DFT results

Calculations on SrSbF7 (space group P-1) with r2SCAN meta-GGA yield a zz component of the Sr electric-field-gradient tensor in its principal axis system of 6.46 ×10²¹ V/m², a strontium electric field gradient (EFG) asymmetry parameter of 0.25, an absolute value of eQV_zz/h at the strontium nucleus of 47.6 MHz, a highest pure quadrupole resonance frequency of strontium of 7.89 MHz, a zz component of the Sb electric-field-gradient tensor in its principal axis system of -5.76 ×10²¹ V/m² and an antimony electric field gradient (EFG) asymmetry parameter of 0.16.
With r2SCAN+rVV10, we obtain for C17H9Cl2NO3Pb (space group P-1, triclinic) a zz component of the N electric-field-gradient tensor in its principal axis system of -7.19 ×10²¹ V/m², a nitrogen electric field gradient (EFG) asymmetry parameter of 0.15, an absolute value of eQV_zz/h at the nitrogen nucleus of 3.55 MHz, a highest pure quadrupole resonance frequency of nitrogen of 2.80 MHz, a zz component of the Pb electric-field-gradient tensor in its principal axis system of -7.67 ×10²¹ V/m² and a lead electric field gradient (EFG) asymmetry parameter of 0.61.
Calculations on GeK2O9Si3 (space group P63/m, hexagonal) with r2SCAN meta-GGA yield a zz component of the K electric-field-gradient tensor in its principal axis system of 3.30 ×10²¹ V/m², a potassium electric field gradient (EFG) asymmetry parameter of 0.00, an absolute value of eQV_zz/h at the potassium nucleus of 4.81 MHz, a highest pure quadrupole resonance frequency of potassium of 2.40 MHz, a zz component of the Ge electric-field-gradient tensor in its principal axis system of -1.29 ×10²¹ V/m² and a germanium electric field gradient (EFG) asymmetry parameter of 0.00.
Calculations on CoEuO6Te (space group P-31c, trigonal) with r2SCAN+U yield a zz component of the Co electric-field-gradient tensor in its principal axis system of -0.61 ×10²¹ V/m², a cobalt electric field gradient (EFG) asymmetry parameter of 0.72, an absolute value of eQV_zz/h at the cobalt nucleus of 6.18 MHz, a highest pure quadrupole resonance frequency of cobalt of 1.25 MHz, a zz component of the Te electric-field-gradient tensor in its principal axis system of 4.08 ×10²¹ V/m² and a tellurium electric field gradient (EFG) asymmetry parameter of 0.22.
Calculations on C18H12Cl3OP (space group P-1, triclinic) with r2SCAN+rVV10 yield a zz component of the P electric-field-gradient tensor in its principal axis system of -1.23 ×10²¹ V/m², a phosphorus electric field gradient (EFG) asymmetry parameter of 0.08, a zz component of the O electric-field-gradient tensor in its principal axis system of 8.42 ×10²¹ V/m², an oxygen electric field gradient (EFG) asymmetry parameter of 0.04, an absolute value of eQV_zz/h at the oxygen nucleus of 5.21 MHz and a highest pure quadrupole resonance frequency of oxygen of 1.56 MHz.
With r2SCAN meta-GGA, we obtain for ordered Hg0.2Cd0.8O (space group I4/m, tetragonal) a zz component of the Cd electric-field-gradient tensor in its principal axis system of 2.53 ×10²¹ V/m² and a cadmium electric field gradient (EFG) asymmetry parameter of 0.88.
With r2SCAN meta-GGA, we obtain for Al3CTa3 (space group Fd-3m, cubic) a zz component of the Ta electric-field-gradient tensor in its principal axis system of -34.3 ×10²¹ V/m², a tantalum electric field gradient (EFG) asymmetry parameter of 0.04, an absolute value of eQV_zz/h at the tantalum nucleus of 2628 MHz, a highest pure quadrupole resonance frequency of tantalum of 563 MHz, a zz component of the C electric-field-gradient tensor in its principal axis system of -0.23 ×10²¹ V/m² and a carbon electric field gradient (EFG) asymmetry parameter of 0.00.
With r2SCAN meta-GGA, we obtain for K2PdU3O12 (space group R-3m) a zz component of the K electric-field-gradient tensor in its principal axis system of -0.199 ×10²¹ V/m², a potassium electric field gradient (EFG) asymmetry parameter of 0.00, an absolute value of eQV_zz/h at the potassium nucleus of 0.290 MHz, a highest pure quadrupole resonance frequency of potassium of 0.145 MHz, a zz component of the U electric-field-gradient tensor in its principal axis system of 16.5 ×10²¹ V/m² and a uranium electric field gradient (EFG) asymmetry parameter of 0.18.
With r2SCAN meta-GGA, we obtain for Au3Sc (space group Pmmn, orthorhombic) a zz component of the Sc electric-field-gradient tensor in its principal axis system of 0.64 ×10²¹ V/m², a scandium electric field gradient (EFG) asymmetry parameter of 0.49, an absolute value of eQV_zz/h at the scandium nucleus of 3.43 MHz and a highest pure quadrupole resonance frequency of scandium of 0.717 MHz.
Measurements on Cs2SO4 (Pnma) find a field gradient asymmetry of 0.4 (for S, give or take 0.1, by solid-state NMR) and a quadrupole coupling of 0.813 MHz (for S, give or take 0.05, for ³³S, by solid-state NMR). With r2SCAN meta-GGA, we obtain for cesium sulfate (space group Pnma, orthorhombic) a zz component of the S electric-field-gradient tensor in its principal axis system of -0.40 ×10²¹ V/m², a sulfur electric field gradient (EFG) asymmetry parameter of 0.43, an absolute value of eQV_zz/h at the sulfur nucleus of 0.670 MHz and a highest pure quadrupole resonance frequency of sulfur of 0.345 MHz.
With r2SCAN meta-GGA, we obtain for Hf5Ir6Mg (space group Immm, orthorhombic) a zz component of the Mg electric-field-gradient tensor in its principal axis system of 0.25 ×10²¹ V/m², a magnesium electric field gradient (EFG) asymmetry parameter of 0.51, an absolute value of eQV_zz/h at the magnesium nucleus of 1.19 MHz and a highest pure quadrupole resonance frequency of magnesium of 0.341 MHz.
Calculations on KSb2Se4 (space group P-1, triclinic) with r2SCAN+rVV10 yield a zz component of the K electric-field-gradient tensor in its principal axis system of -0.85 ×10²¹ V/m², a potassium electric field gradient (EFG) asymmetry parameter of 0.36, an absolute value of eQV_zz/h at the potassium nucleus of 1.24 MHz and a highest pure quadrupole resonance frequency of potassium of 0.632 MHz.
Calculations on Cs3Pb2NpSe6 (space group C2/m) with r2SCAN+rVV10 yield a zz component of the Pb electric-field-gradient tensor in its principal axis system of -1.26 ×10²¹ V/m² and a lead electric field gradient (EFG) asymmetry parameter of 0.88.
With r2SCAN meta-GGA, we obtain for LaRu2GeN (space group Cmcm) a zz component of the La electric-field-gradient tensor in its principal axis system of 4.16 ×10²¹ V/m², a lanthanum electric field gradient (EFG) asymmetry parameter of 0.38, an absolute value of eQV_zz/h at the lanthanum nucleus of 20.7 MHz, a highest pure quadrupole resonance frequency of lanthanum of 4.37 MHz, a zz component of the Ru electric-field-gradient tensor in its principal axis system of 5.95 ×10²¹ V/m² and a ruthenium electric field gradient (EFG) asymmetry parameter of 0.90.
Calculations on Al2Cu4HfZn (space group R-3m, rhombohedral) with r2SCAN meta-GGA yield a zz component of the Hf electric-field-gradient tensor in its principal axis system of -12.3 ×10²¹ V/m², a hafnium electric field gradient (EFG) asymmetry parameter of 0.00, an absolute value of eQV_zz/h at the hafnium nucleus of 1000 MHz, a highest pure quadrupole resonance frequency of hafnium of 214 MHz, a zz component of the Zn electric-field-gradient tensor in its principal axis system of 0.65 ×10²¹ V/m² and a zinc electric field gradient (EFG) asymmetry parameter of 0.00.
Calculations on Na3Tl4AgCl8 (space group R-3m) with r2SCAN+rVV10 yield a zz component of the Na electric-field-gradient tensor in its principal axis system of 0.22 ×10²¹ V/m², a sodium electric field gradient (EFG) asymmetry parameter of 0.06, an absolute value of eQV_zz/h at the sodium nucleus of 0.555 MHz, a highest pure quadrupole resonance frequency of sodium of 0.278 MHz, a zz component of the Ag electric-field-gradient tensor in its principal axis system of 1.35 ×10²¹ V/m² and a silver electric field gradient (EFG) asymmetry parameter of 0.00.
With r2SCAN meta-GGA, we obtain for olivine-type cadmium orthogermanate a zz component of the Ge electric-field-gradient tensor in its principal axis system of -4.09 ×10²¹ V/m², a germanium electric field gradient (EFG) asymmetry parameter of 0.96, an absolute value of eQV_zz/h at the germanium nucleus of 19.4 MHz and a highest pure quadrupole resonance frequency of germanium of 2.97 MHz.
Calculations on Ag2In8Sn (space group P-1, triclinic) with r2SCAN meta-GGA yield a zz component of the Ag electric-field-gradient tensor in its principal axis system of 2.66 ×10²¹ V/m², a silver electric field gradient (EFG) asymmetry parameter of 0.76, a zz component of the Sn electric-field-gradient tensor in its principal axis system of -8.48 ×10²¹ V/m² and a tin electric field gradient (EFG) asymmetry parameter of 0.33.
With r2SCAN meta-GGA, we obtain for B6Mg2W (space group P6/mmm, hexagonal) a zz component of the B electric-field-gradient tensor in its principal axis system of 1.04 ×10²¹ V/m², a boron electric field gradient (EFG) asymmetry parameter of 0.24, an absolute value of eQV_zz/h at the boron nucleus of 1.02 MHz and a highest pure quadrupole resonance frequency of boron of 0.514 MHz.
With r2SCAN meta-GGA, we obtain for Rh5Y6Zn (space group Immm, orthorhombic) a zz component of the Zn electric-field-gradient tensor in its principal axis system of -0.82 ×10²¹ V/m², a zinc electric field gradient (EFG) asymmetry parameter of 0.03, an absolute value of eQV_zz/h at the zinc nucleus of 2.43 MHz and a highest pure quadrupole resonance frequency of zinc of 0.728 MHz.
Calculations on Ag2SiF6 (space group C2/m) with r2SCAN meta-GGA yield a zz component of the Ag electric-field-gradient tensor in its principal axis system of 3.62 ×10²¹ V/m², a silver electric field gradient (EFG) asymmetry parameter of 0.97, a zz component of the Si electric-field-gradient tensor in its principal axis system of 0.092 ×10²¹ V/m² and a silicon electric field gradient (EFG) asymmetry parameter of 0.96.
With r2SCAN meta-GGA, we obtain for Fe4P2Zr (space group P42/mnm, tetragonal) a zz component of the Zr electric-field-gradient tensor in its principal axis system of 1.01 ×10²¹ V/m², a zirconium electric field gradient (EFG) asymmetry parameter of 0.71, an absolute value of eQV_zz/h at the zirconium nucleus of 4.28 MHz, a highest pure quadrupole resonance frequency of zirconium of 1.19 MHz, a zz component of the Fe electric-field-gradient tensor in its principal axis system of -2.41 ×10²¹ V/m² and an iron electric field gradient (EFG) asymmetry parameter of 0.39.
Calculations on margarite-2M1 (Al4CaH2O12Si2) with r2SCAN meta-GGA yield a zz component of the Ca electric-field-gradient tensor in its principal axis system of -0.84 ×10²¹ V/m², a calcium electric field gradient (EFG) asymmetry parameter of 0.72, an absolute value of eQV_zz/h at the calcium nucleus of 0.829 MHz and a highest pure quadrupole resonance frequency of calcium of 0.168 MHz.
With r2SCAN meta-GGA, we obtain for AgAl4Au3Sr2 (space group P-4m2, tetragonal) a zz component of the Sr electric-field-gradient tensor in its principal axis system of 2.19 ×10²¹ V/m², a strontium electric field gradient (EFG) asymmetry parameter of 0.12, an absolute value of eQV_zz/h at the strontium nucleus of 16.2 MHz, a highest pure quadrupole resonance frequency of strontium of 2.69 MHz, a zz component of the Ag electric-field-gradient tensor in its principal axis system of 2.66 ×10²¹ V/m² and a silver electric field gradient (EFG) asymmetry parameter of 0.00.